Calculated properties

| compound | symmetry | system | theory | remark | total magnetic moment per atom [Bohr magnetons per atom] | measured |
|---|---|---|---|---|---|---|
| rhombohedral RuCo | R$\bar{3}$m | - | PBE | not the ground state | 0.56 | - |
| hexagonal Ti$_3$Co$_3$GeSi$_2$ | P$\bar{6}$2m | +2% [1$\bar{1}$00] uniaxial strain, lateral dimensions fixed | PBE | - | 0.04 | - |
| cubic manganese gallium nitride | Pm$\bar{3}$m | - | PBEsol | - | 0.60 | - |
| orthorhombic FeCoPd$_2$ | Pmmm | - | PBEsol | - | 1.38 | - |
| tetragonal Fe$_2$CoPd | P4/mmm | - | PBE | - | 1.92 | - |
| trigonal VSnSe$_4$ | P$\bar{3}$m1 | - | LDA (VWN) | - | 0.18 | - |
| orthorhombic chromium monoarsenide | Pnma | (100)-plane biaxial strain: -0.8% | PBE | - | 1.20 | CrAs (zincblende, F-43m): saturation moment per atom 1.5 μB (film, 300 K, epitaxial on GaAs(001), field in plane, SQUID magnetometry) |
| cubic PtFe | Pm$\bar{3}$m | - | r2SCAN | not the ground state | 1.82 | PtFe (P4/mmm): saturation moment per atom 1.7 μB (magnetization) |
| rhombohedral PbFe$_2$ZrO$_6$ | R3 | - | PW91 | - | 0.00 | - |
| VSnS4 | - | sheet | PBEsol | - | 0.11 | - |
| CoBi2SnO6 | R3 | - | PBEsol | - | 0.30 | - |
| MnSe | Cmc21 | - | optB88-vdW+U | - | 0.00 | - |